Computed values

PbSnS2 [Pmc21] by HSE06 => calculated direct band gap 1.58 eV
Ta2SnO6 [C2/c] by HSE06 => calculated direct band gap 3.14 eV, bandgap calculated with spin–orbit coupling (SOC) 3.10 eV, ρ_calc 8.18 g/cm³, energy relative to competing phases -17 meV/atom
Cd2MgTe3 [Cc] by HSE06 => calculated direct band gap 2.08 eV, bandgap calculated with spin–orbit coupling (SOC) 1.79 eV
olivine-type Cd2GeO4 [Pnma] by HSE06 => calculated direct band gap 2.84 eV
SiP2O7 [P63/m] by HSE06 => calculated direct band gap 8.27 eV
LiNbO3-type SnMgO3 by r2SCAN => calculated direct band gap 3.30 eV
NaBaYB2O6 [R-3] by HSE06 => calculated direct band gap 5.63 eV
ordered Ga0.5Al0.5Sb [R3m] by HSE06 => calculated direct band gap 1.00 eV, ρ_calc 4.85 g/cm³, energy relative to competing phases 3 meV/atom
Sr7ZrN6 [Pbcn] by HSE06 => calculated direct band gap 1.95 eV
GaZn2AgTe4 [I-42m] by HSE06+D3 => calculated direct band gap 1.87 eV, ρ_calc 5.99 g/cm³, energy relative to competing phases 4 meV/atom
kesterite ZnAg2SiSe4 by HSE06 => calculated direct band gap 1.97 eV, bandgap calculated with spin–orbit coupling (SOC) 1.92 eV, ρ_calc 5.32 g/cm³, energy relative to competing phases -4 meV/atom
LiSmMo2O8 [I-4] by HSE06 (remark: 4f levels left out) => calculated direct band gap 4.76 eV, bandgap calculated with spin–orbit coupling (SOC) 4.74 eV
La3Ga5HfO14 [P321] by HSE06 => calculated direct band gap 5.64 eV, bandgap calculated with spin–orbit coupling (SOC) 5.57 eV, ρ_calc 6.30 g/cm³, energy relative to competing phases -2 meV/atom
TlCdF3 [Pm-3m] by HSE06 => calculated direct band gap 5.51 eV, bandgap calculated with spin–orbit coupling (SOC) 5.27 eV
C4H6N10 [P21/c] by HSE06 => calculated direct band gap 5.39 eV, ρ_calc 1.27 g/cm³, energy relative to competing phases 126 meV/atom
pyrochlore Lu2Ge2O7 [Fd-3m] by HSE06 => calculated direct band gap 5.49 eV, bandgap calculated with spin–orbit coupling (SOC) 5.29 eV
Tl2SeBr4 [I4/mmm] by HSEsol => calculated direct band gap 2.57 eV, bandgap calculated with spin–orbit coupling (SOC) 2.17 eV, ρ_calc 5.64 g/cm³, energy relative to competing phases 48 meV/atom
Zr3Ba4O10 [I4/mmm] by HSE06 => calculated direct band gap 4.90 eV, bandgap calculated with spin–orbit coupling (SOC) 4.71 eV
rocksaline MoMgN2 by HSE06 => calculated direct band gap 2.38 eV, bandgap calculated with spin–orbit coupling (SOC) 1.24 eV
Mn3CuBr8 [C2/m] by r2SCAN+U+rVV10 => calculated direct band gap 0.50 eV
Ba3BiN [P63/mmc] by HSE06 => calculated direct band gap 1.40 eV
CuTbPbSe3 [Pnma] by HSE06 (remark: 4f levels left out) => calculated direct band gap 2.14 eV, bandgap calculated with spin–orbit coupling (SOC) 1.76 eV
V2Cr2MgS8 [Imm2] by HSE06 => calculated direct band gap 1.54 eV
Ba3In2O6 [I4/mmm] by r2SCANh => calculated direct band gap 2.73 eV, ρ_calc 6.45 g/cm³, energy relative to competing phases -16 meV/atom
GdI2Br [C2/m] by HSE06 => calculated direct band gap 4.05 eV
Al2SiTe [I-42d] by HSEsol => calculated direct band gap 1.49 eV, ρ_calc 3.36 g/cm³, energy relative to competing phases 41 meV/atom
BeCd4Te5 [I-4] by HSEsol => calculated direct band gap 1.95 eV, bandgap calculated with spin–orbit coupling (SOC) 1.64 eV, ρ_calc 5.87 g/cm³, energy relative to competing phases 14 meV/atom
MnBaTeO6 [P312] by HSE06 => calculated direct band gap 4.27 eV
orthorhombic Mo3Sc2O12 by HSE06 => calculated direct band gap 5.30 eV, ρ_calc 3.03 g/cm³, energy relative to competing phases -120 meV/atom
β-Mo2HfO8 by HSE06 => calculated direct band gap 4.55 eV, ρ_calc 5.79 g/cm³, energy relative to competing phases 44 meV/atom
MgSb4Te7 [P-3m1] by HSE06 => calculated direct band gap 0.57 eV
ordered In0.5Ga0.5N [I-42d] by HSE06+D3 => calculated direct band gap 1.64 eV, ρ_calc 6.81 g/cm³, energy relative to competing phases 38 meV/atom [lab value: In0.5Ga0.5N (alloy, wurtzite, P63mc): band gap = 1.75 eV (film, 295 K, optical absorption)]